Calculated properties

| formula | symmetry | lab value | theory | result |
|---|---|---|---|---|
| zinc-blende carborundum | - | shear modulus = 168.3 GPa (β, cubic), Young's modulus = 450 GPa (polycrystal, CVD, average of commercial grades), C11 = 390 GPa (cubic), C12 = 132 GPa (give or take 10), C44 = 256 GPa (β, single crystal, 298 K), Poisson's ratio = 0.17 (β) | MACE-MPA-0 (machine-learned potential) | shear modulus (VRH average) 159.0 GPa; Hill-averaged Young's modulus 383.5 GPa; single-crystal elastic constant C11 341.4 GPa; single-crystal elastic constant C12 155.3 GPa; single-crystal elastic constant C44 227.6 GPa; VRH Poisson's ratio 0.206 |
| W4FeCoB4 | #12 | - | MACE-MPA-0 (machine-learned potential) | shear modulus (VRH average) 203.8 GPa; Hill-averaged Young's modulus 520.6 GPa; ω_max(Γ) of the simulation cell 684.8 cm⁻¹; alloy formation enthalpy from the Immm parent compounds W2FeB2 and W2CoB2 -2.704 meV/atom; VRH Poisson's ratio 0.278; polycrystalline longitudinal elastic wave velocity vl 6.815 km/s |
| β-tritin tetranitride | #176 | Sn3N4 (γ, spinel, Fd-3m): shear modulus = 64 GPa (nanoindentation) | PBEsol | shear modulus (VRH average) 31.38 GPa; Hill-averaged Young's modulus 86.27 GPa; single-crystal elastic constant C11 142.8 GPa; single-crystal elastic constant C12 108.9 GPa; single-crystal elastic constant C13 71.42 GPa; single-crystal elastic constant C33 257.8 GPa |
| vacancy-ordered double perovskite Rb2SnCl6 | Fm-3m | - | PBEsol | shear modulus (VRH average) 6.87 GPa; Hill-averaged Young's modulus 17.47 GPa; single-crystal elastic constant C11 19.44 GPa; single-crystal elastic constant C12 9.32 GPa; single-crystal elastic constant C44 8.44 GPa; VRH Poisson's ratio 0.271 |
| Cd3HgTe4 | P-43m | - | Stillinger-Weber (force field) | shear modulus (VRH average) 18.47 GPa; Hill-averaged Young's modulus 48.40 GPa; alloy formation enthalpy from the F-43m parent compounds HgTe and CdTe 0.017 meV/atom; VRH Poisson's ratio 0.310; polycrystalline longitudinal elastic wave velocity vl 3.235 km/s; polycrystalline shear wave velocity 1.697 km/s |
| WMoSe2Te2 | #187 | - | r2SCAN+rVV10 | shear modulus (VRH average) 33.38 GPa; Hill-averaged Young's modulus 80.35 GPa; single-crystal elastic constant C11 164.2 GPa; single-crystal elastic constant C12 37.09 GPa |
| Ta3NbSi4C8 | #119 | - | PET-OMat-S (machine-learned potential) | shear modulus (VRH average) 50.92 GPa; Hill-averaged Young's modulus 140.0 GPa; ω_max(Γ) of the simulation cell 710.3 cm⁻¹; alloy formation enthalpy from the P-4m2 parent compounds NbSiC2 and TaSiC2 0.758 meV/atom |
| KCl | Pm-3m | KCl (Fm-3m): shear modulus = 10.2 GPa (polycrystal, 99% dense), Poisson's ratio = 0.277 (isotropic average of measured elastic constants); KCl (cubic, Fm-3m): Young's modulus = 25 GPa (293 K, polycrystal average from single-crystal data) | PET-MAD-S 1.6 (machine-learned potential) | shear modulus (VRH average) 11.72 GPa; Hill-averaged Young's modulus 29.85 GPa; single-crystal elastic constant C11 54.07 GPa; single-crystal elastic constant C12 5.86 GPa; single-crystal elastic constant C44 6.90 GPa; VRH Poisson's ratio 0.273 |